We ran r2SCAN+rVV10 shifted to the HSE06 gap on monoclinic CsCuScCl5 (C2/c) and found that its long-wavelength refractive index is 1.84, its ion-clamped dielectric constant is 3.38, its refractive index n (λ = 589 nm) is 1.91, its birefringence in the long-wavelength limit is 0.088, its birefringence value (Δn) at λ = 589 nm is 0.121 and its Abbe value is 13.

We ran r2SCAN with spin–orbit coupling on orthorhombic KLi2BO3 (Pnma) and found that its r2SCAN band gap with spin-orbit coupling is 4.91 eV.

When rhombohedral TiMo7 (R-3m) is calculated with r²SCAN, the mean Ti Bader volume is 10.1 Å³ and the mean Mo Bader volume is 16.4 Å³.

When monoclinic Ca2Cu2Zn3 (C2/m) is calculated with r²SCAN, the reflectivity for light of wavelength 450 nm is 56 %, the reflectivity for light of wavelength 550 nm is 63 %, the reflectivity for light of wavelength 633 nm is 71 % and the reflectivity for light of wavelength 650 nm is 72 %.

We ran r²SCAN on tetragonal La2Ni3CuAs4 (P-4m2) and found that its reflectivity for light of wavelength 450 nm is 45 %, its reflectivity for light of wavelength 550 nm is 47 %, its reflectivity for light of wavelength 633 nm is 44 % and its reflectivity for light of wavelength 650 nm is 44 %.

We ran r2SCAN+rVV10 on monoclinic RbTl2TaCl8 (P2/m) and found that its effective mass of electrons is 2.30 m_e.

We ran r2SCAN+U on MnTiO3 (Cmcm) and found that its average volume per atom is 15.3 Å³/atom. As measured, MnTiO3 (R-3) has a volume of 10.89 Å³/atom (diffraction).

When monoclinic Ag4CdGe2S7 (Cc) is calculated with r²SCAN, the C44 is 13.4 GPa, the C55 is 19.8 GPa, the C66 is 13.0 GPa, the C15 is 4.7 GPa, the C25 is -2.5 GPa and the C35 is 5.2 GPa.

We ran r²SCAN on cubic ScNiCuZn (F-43m) and found that its shortest Ni–Zn bond length is 2.62 angstrom, its shortest Sc–Cu bond length is 2.62 angstrom and its shortest Sc–Ni bond length is 2.62 angstrom.

We ran r2SCAN+rVV10 shifted to the HSE06 gap on triclinic C6H16Cl2P2Sn (P-1) and found that its optical absorption edge at 1 μm⁻¹ (direct transitions only) is 4.35 eV, its computed offset of the absorption onset above the band gap is 0.08 eV, its optical absorption edge at 10 μm⁻¹ (direct transitions only) is 4.49 eV, its optical absorption coefficient for vertical transitions at a wavelength of 589 nm is 0.00 per μm and its limiting efficiency of a 0.5-micrometre-thick solar cell based on the direct absorption spectrum is 0.0 %.

When orthorhombic potassium thioantimonate is calculated with r2SCAN+rVV10, the mean Bader charge on potassium atoms is 0.82 e, the mean Bader charge on antimony atoms is 1.63 e and the mean Bader charge on sulfur atoms is -1.02 e.

We ran r²SCAN on tetragonal MgTi3Pd12 (P4/mmm) and found that its hyperbolic spectral bandwidth Δ(ħω) is 0.00 eV and its mean interband ε″ (800–2500 nm) is 27.